compound & symmetry & system & theory & remark & result & experiment \\
\hline
GdYFe2O6 & Pmc21 & - & r2SCAN & the magnetic order is undecided & maximum local magnetic moment 6.85 μ_B; saturation magnetization 0.00 T; energy advantage of parallel spin alignment over the best alternative arrangement -193 meV per magnetic atom & - \\
Ca4Al2Si2O11 & C2 & - & r2SCAN & - & heat of formation -3.29 eV/atom & - \\
orthorhombic Ni2Ge & - & (100) surface & r2SCAN & - & r2SCAN molecular adsorption energy of CO2 -0.34 eV & - \\
Sn2Te5 & C2/m & - & r²SCAN+rVV10 & - & G 11 GPa; modulus of elasticity in tension 29 GPa & - \\
BaPtCuAl5 & Imm2 & - & r2SCAN & - & heat of formation -0.58 eV/atom & - \\
Nb54C & P4/mmm & NSP calculation & r2SCAN & - & heat of formation -0.02 eV/atom & - \\
ZrGeSb & P4/nmm & (001) surface & r2SCAN & - & surface energy per unit area 0.85 J/m² & - \\
Co2MnSn & Fm-3m & (110) surface & RPBE & - & RPBE adsorption energy of O -0.441 eV & - \\
KIn5Se8 & C2/m & - & r²SCAN+rVV10 & - & magnetic moment 0.00 μB per atom & - \\
RbNdTe2 & R-3m & - & r²SCAN+rVV10 & - & cell volume per atom 38.9 Å3/atom & volume = 38.70 Å³/atom (diffraction) \\
LaCrO3 & Pnma & - & r2SCAN & - & heat of formation -3.19 eV/atom & formation enthalpy = -1536 kJ/mol (298.15 K, from solid-state cell emf measured at 875-1175 K) \\
Sc5SbTe5 & C2/m & neutral Te vacancy, Te-rich & r²SCAN+rVV10 & - & formation energy E_f 3.91 eV & - \\
Mg7In2 & P-31m & - & r2SCAN & - & theoretical density 3.23 g/cc; formation energy ΔEcp relative to the most competing phases 49 meV atom⁻¹; atomization energy per atom 1.91 eV/atom; electronic DOS g(EF) 0.33 per eV per atom & - \\
Lu3SnO & Pm-3m & - & r2SCAN & - & cell volume per atom 20.0 Å3/atom & - \\
Nb2RuB2 & P4/mnc & - & PBEsol & - & G 159 GPa; modulus of elasticity in tension 404 GPa & - \\
SrCaAl4O8 & Imm2 & - & r2SCAN & - & G 54 GPa; modulus of elasticity in tension 137 GPa & - \\
NaBiO2 & C2/c & - & r²SCAN+rVV10 & - & heat of formation -1.52 eV/atom & - \\
Ba2Ni2Rh & R-3m & - & r2SCAN & - & heat of formation -0.12 eV/atom & - \\
Sc5Pd4Si6 & Immm & - & r2SCAN & - & elongation of the Wulff polyhedron 1.06; flatness of the crystal's equilibrium form 1.079; relative area of the most exposed facet family in the Wulff construction 29 %; average surface energy of the equilibrium crystal shape 1.60 J/m²; formation energy of a 5-nanometer particle -0.782 eV/atom; sphericity (Wulff construction) 0.95 & - \\
Ba24CoSn7O40 & I-4 & - & r2SCAN & - & B0 46 GPa & - \\
Cu2TiTe3 & C2/m & - & r²SCAN+rVV10 & - & cell volume per atom 23.2 Å3/atom & volume = 22.98 Å³/atom (diffraction) \\
Ni3Si2 & Cmcm & interstitial N atom & r2SCAN & - & relaxation volume Ω_rel of an interstitial nitrogen atom 12.6 Å3; net cell magnetic moment change ΔM for one added N atom 0.59 μ_B & - \\
Tl2GeTe5 & P4/mbm & (100) surface & r2SCAN & on (100), next to Te & kinetic barrier to dissociative adsorption of H2 gas with the r2SCAN meta-GGA 1.301 eV; E_ads(dissociated H2, adjacent fragments, r2SCAN) 0.95 eV; r²SCAN transition state energy for dissociative chemisorption of H2 1.30 eV & - \\
Ti2Pd9Bi & P4/mmm & - & r2SCAN & - & B0 170 GPa & - \\
V2WOs & Fm-3m & (111) surface & r2SCAN & - & work function Φ 3.95 eV & - \\
SrCu2Al3 & P6/mmm & (10-10) surface & r2SCAN & on the SrAl side of (10−10), with the saddle 0.53 eV below the gas & kinetic barrier to dissociative adsorption of H2O gas with the r2SCAN meta-GGA 0.00 eV & - \\
Sb3AsS6 & Pmc2_1 & - & vdW-DF-cx & - & computed Eg 0.88 eV & - \\
Cu2MgGeSe4 & I-4 & - & r2SCAN & - & lowest energy change on exchanging the positions of two dissimilar atoms 0.14 eV & - \\
LiAgGa2S4 & I-4 & - & r²SCAN+rVV10 & - & heat of formation -0.91 eV/atom & - \\
Y5Pd2Te2 & Cmcm & - & r2SCAN & the magnetic order is undecided & magnetic moment 0.11 μB per atom & - \\
La2Au5Ge3 & P4mm & (112) surface & r2SCAN & - & surface energy per unit area 0.88 J/m² & - \\
Zr8Nb7InC16 & P-1 & - & r2SCAN & - & cell volume per atom 12.2 Å3/atom & - \\